Simulation summary

Fe1 V2 [P$\bar{3}$m1]
functional: PET-OMat-S (machine-learned potential)
C44: 106.4 GPa
ν$_{H}$: 0.311
longitudinal wave velocity of the polycrystalline aggregate: 6.587 km/s
isotropic aggregate V$_{S}$: 3.453 km/s
Debye temperature from elastic wave velocities: 500.0 K

Bi1 Fe1 O3 [R$\bar{3}$], tin on the bismuth site, 1 out of 8
functional: GGA-PBEsol
calculated energy of the lowest unoccupied state relative to the highest occupied state: 0.000 eV

Al1 La3 Mg1 [Cmcm]
functional: HSE
calculated band gap: 0.0 eV

inverse perovskite Ba$_{3}$GeO [Pnma]
functional: r²SCAN
cell parameter a: 7.644 Å
unit-cell parameter b: 10.77 Å
lattice parameter c: 7.548 Å
volumetric mass density: 5.352 g/cm^3
mean nearest-neighbour distance: 2.859 Å
shortest interatomic distance d$_{min}$: 2.744 Å
lab value: a = 7.592, b = 10.732, c = 7.559 Å (orthorhombic inverse perovskite, ceramic, 300 K, powder XRD, on the paper's own axes)

Au1 Ca1 Ge1 Y1 [F$\bar{4}$3m], aluminum on the germanium site, 1 out of 8
functional: HSE
energy of substitution: 0.6 eV

C4 Si3 Ti1 [Amm2], niobium on the titanium site, 1 out of 6
functional: r²SCAN
energy of substitution: 1.8 eV

Fe8 Pt1 [I4/mmm], (100)-oriented surface, t$_{film}$ = 12.8 Å
functional: r²SCAN
workfunction: 3.8 eV

SrMg2N2 [P4mm], neutral Sr vacancy, 30-atom cell
functional: PBEsol+D3
calculated maximum gap around the Fermi energy: 1.026 eV
calculated energy of the lowest unoccupied state relative to the highest occupied state: 0.000 eV

I6 Mn1 Rb2 [Fm$\bar{3}$m]
functional: PET-OMat-S (machine-learned potential)
Voigt–Reuss–Hill shear modulus: 5.14 GPa
Young's modulus (Voigt–Reuss–Hill average): 12.67 GPa
C11: 12.21 GPa
C12: 5.73 GPa
C44: 7.01 GPa
ν$_{H}$: 0.232

Co4 Ga3 Zn1 [R$\bar{3}$m], (11$\bar{2}$0)-oriented surface, t$_{film}$ = 4.0 Å
functional: r²SCAN
spin polarization near the Fermi level: -29.54 %
largest on-site spin moment: 1.776 μB

WAl12 [Im-3], Ge substituting for W, 1 in 4
functional: r2SCAN+SOC
energy of substitution: 2.6 eV

P1 Te1 Y2 [R$\bar{3}$m], neutral phosphorus vacancy, supercell size: 28 atoms
functional: r²SCAN
density of states within about 0.4 eV of the Fermi energy: 0.379 states/eV per atom